formula	space group	case	theory	remark	result	experiment
LaFeO3	P4/mbm	-	PBEsol+DMFT	-	max. long-lived d moment (PM state) 4.613 μ_B; largest instantaneous d-electron local moment 4.647 μ_B	-
WO3	P4/nmm	+2.25% shear strain between [001] and [100]	r2SCAN	-	calculated band gap 0.9 eV	unstrained WO3 (P21/c): band gap = 2.6 eV (bulk)
NiSe<sub>2</sub>	No. 205	-	r2SCAN	-	mean density of states in a window of roughly ±0.4 eV centred on E<sub>F</sub> 0.643 states/eV per atom	-
CrAsS<sub>4</sub>	No. 12	relaxed from C2/m polymorph 1	CAM-B3LYP	-	largest local magnetic moment (spin contribution) 2.906 μ_B	-
HfGe<sub>2</sub>Si<sub>3</sub>N<sub>8</sub>	No. 9	-	PBEsol	-	E<sub>form</sub> -0.9 eV/atom	-
Ca<sub>2</sub>Lu<sub>3</sub>ScO<sub>8</sub>	No. 8	-	LDA	-	calculated band gap 2.7 eV	-
Sn3Bi2Se3Te3	C2/m	-	r2SCAN	-	mean density of states in a window of roughly ±0.4 eV centred on E<sub>F</sub> 0.274 states/eV per atom	-
Sc<sub>4</sub>As<sub>3</sub>S	No. 65	-	r2SCAN+D3(BJ)	-	calculated band gap 0.0 eV	-
Cu<sub>2</sub>Bi<sub>2</sub>ZrO<sub>4</sub>SeS	No. 63	-	MACE-MPA-0 (machine-learned potential)	without LO-TO splitting	top zone-centre optical mode 587 cm^-1	-
Hg<sub>2</sub>Sn<sub>2</sub>S<sub>3</sub>Te	No. 99	-	TPSS	-	atomic volume 25 Å³ per atom	-
A15 Cr<sub>3</sub>Ir	-	-	LDA	-	mean density of states in a window of roughly ±0.2 eV centred on E<sub>F</sub> 1.496 states/eV per atom	-
TiMnFe<sub>4</sub>	No. 216	[001]–[110] shear strain: +2.25%	SevenNet-0 (machine-learned potential)	-	energy relative to the unstrained structure 1.284 meV/atom; shear stress component 1.475 GPa	-
Sc<sub>2</sub>Bi<sub>2</sub>TeSe	No. 99	(100) biaxial strain, ε = +2%	LDA	-	calculated band gap 0.0 eV	-
MgCoSn	No. 129	using the MgCoGe cell parameters	PBEsol	-	calculated band gap 0.0 eV	-
Pd<sub>6</sub>AuCu	No. 123	-	r2SCAN	doubtful	mean density of states in a window of roughly ±0.2 eV centred on E<sub>F</sub> 0.974 states/eV per atom	-
KLiMnCl<sub>6</sub>	No. 149	-	r2SCAN+rVV10	doubtful	conduction-band effective mass 5.94 m₀	-
GeO<sub>2</sub>	No. 12	+1% [001] uniaxial strain	r2SCAN	-	conduction-band effective mass 0.53 m₀	-
Pd<sub>3</sub>PtCu<sub>4</sub>	No. 229	-	r2SCAN+SOC	-	mean density of states in a window of roughly ±0.4 eV centred on E<sub>F</sub> 0.991 states/eV per atom	-
Hf<sub>2</sub>V<sub>2</sub>CN<sub>3</sub>	No. 65	-	PBEsol	-	mean density of states in a window of roughly ±0.2 eV centred on E<sub>F</sub> 0.525 states/eV per atom	-
SrRuS<sub>3</sub>	No. 62	-	MACE-MPA-0 (machine-learned potential)	-	lowest ω<sub>opt</sub>(Γ) (< 0 if imaginary) -105.3 cm^-1	-
TaVS2Se2	R3m	-	r2SCAN+D3(BJ)	-	net spin moment 0.2 μ_B/atom	-
CaTl<sub>2</sub>Se<sub>2</sub>O<sub>8</sub>	No. 166	-	r2SCAN	doubtful: the cell is unstable against strain in DFT	G<sub>Hill</sub> 7.59 GPa; Young's modulus (Voigt–Reuss–Hill average) 21.23 GPa; second-order elastic constant C<sub>11</sub> 55.48 GPa; second-order elastic constant C<sub>12</sub> 44.00 GPa; second-order elastic constant C<sub>13</sub> 20.19 GPa; second-order elastic constant C<sub>33</sub> 44.05 GPa	-
MoTaSnS<sub>6</sub>	No. 8	-	rVV10	-	mean density of states in a window of roughly ±0.2 eV centred on E<sub>F</sub> 0.392 states/eV per atom	-
C<sub>10</sub>H<sub>8</sub>Br<sub>2</sub>F<sub>2</sub>Sb<sub>2</sub>Pt	No. 2	(100) biaxial strain, ε<sub>∥</sub> = +2%, ε<sub>⊥</sub> = 0	HSE06+D3	-	calculated band gap 0.9 eV	-
Mn<sub>2</sub>ZnAu<sub>3</sub>	No. 65	-	r2SCAN	-	mean density of states in a window of roughly ±0.4 eV centred on E<sub>F</sub> 0.388 states/eV per atom; largest local magnetic moment (spin contribution) 4.111 μ_B	-
TaV2N3	R32	-	PBEsol	-	bulk modulus 355 GPa	-
Cd<sub>2</sub>PbO<sub>4</sub>	No. 55	-	LDA	-	calculated band gap 0.0 eV	Cd2PbO4 (amorphous): optical gap = 1.8 eV
HfFePtSi2	I-4m2	-	PBEsol	-	bulk modulus 209 GPa	-
Cu8FeCo	Cmmm	-	MACE-MPA-0 (machine-learned potential)	-	bulk modulus 140 GPa	-
AuSbSe	No. 12	-	r2SCAN	-	average distance from the Se site to its 4 nearest neighbors 2.740 angstrom	-
LaY3Ag4O4	I4mm	+2% biaxial strain in the (100) plane, other dimensions held	PBEsol	-	mean density of states in a window of roughly ±0.4 eV centred on E<sub>F</sub> 0.245 states/eV per atom; energy relative to the unstrained structure 7.523 meV/atom; mean in-plane normal stress in the tension-positive convention 3.269 GPa	-
In<sub>6</sub>WO<sub>12</sub>	No. 148	(11-20) biaxial strain, ε = +1.5%	HSE06	-	atomic volume 12 Å³ per atom	unstrained In6WO12 (R-3): volume = 12.19 Å³/atom (diffraction)